DFT results

Task: estimate the DFT (LDA) result for orthorhombic AgZnCl3 (space group Cmc21).
Answer: V/N 21 Å³ per atom

Q: What does DFT (r2SCAN) give for orthorhombic W2NbSi6 (space group Fmmm)?
A: The V/N is 14 Å³ per atom.

Task: estimate the PET-MAD-S 1.6+D3(BJ) (machine-learned potential) result for InGa2P3 (space group C222).
Answer: V/N 22 Å³ per atom

Task: estimate the SevenNet-0 (machine-learned potential) result for GeTiO4 (space group Cc) (-1% biaxial strain in the (100) plane).
Answer: V/N 21 Å³ per atom

Task: estimate the DFT (LDA) result for cubic LiRhAl2 (space group Fm-3m).
Answer: V/N 13 Å³ per atom
Experimentally, LiRhAl2 (Fm-3m) has a volume of 13.35 Å³/atom (diffraction).

Q: What does N12 give for NaGeP (space group R3m)?
A: The V/N is 21 Å³ per atom.

Q: What does PET-MAD-S 1.6 (machine-learned potential) give for Fr6Se2IBr (space group P-6m2) (-2% biaxial strain in the (0001) plane)?
A: The V/N is 57 Å³ per atom.

Q: What does revTPSS give for tetragonal V2CuSi (space group P4/mmm)?
A: The V/N is 12 Å³ per atom.

Task: estimate the DFT-PBEsol result for zinc-blende mercuric telluride.
Answer: V/N 34 Å³ per atom
Experiment gives it a volume of 33.85 Å³/atom (diffraction).

Task: estimate the rVV10 result for orthorhombic stannous oxide (space group Pca21) (pressure: 2 GPa).
Answer: V/N 18 Å³ per atom
In experiments on SnO (P4/nmm) at ambient pressure, the volume is 17.48 Å³/atom (diffraction).

Task: estimate the r2SCAN+SOC result for hexagonal Mg2TaAlB8 (space group P6/mmm).
Answer: V/N 9 Å³ per atom

Task: estimate the DFT (r2SCAN) result for beta-thorium(IV) chloride.
Answer: V/N 28 Å³ per atom
When ThCl4 (I41/amd) is measured, the volume is 26.88 Å³/atom (diffraction).

Q: What does DFT-PBEsol give for SrPbTi2O6 (space group Pmm2)?
A: The V/N is 12 Å³ per atom.

Task: estimate the hybrid DFT (HSE06) result for monoclinic MoWTi2Si2Ge6 (space group C2).
Answer: V/N 15 Å³ per atom

Task: estimate the HISS+SOC result for orthorhombic AgAl (space group Cmcm).
Answer: V/N 17 Å³ per atom
Experimentally, AgAl (R-3m) has a volume of 17.18 Å³/atom (diffraction).

Q: What does DFT (LDA) give for rhombohedral CdInPTe (space group R3m)?
A: The V/N is 28 Å³ per atom.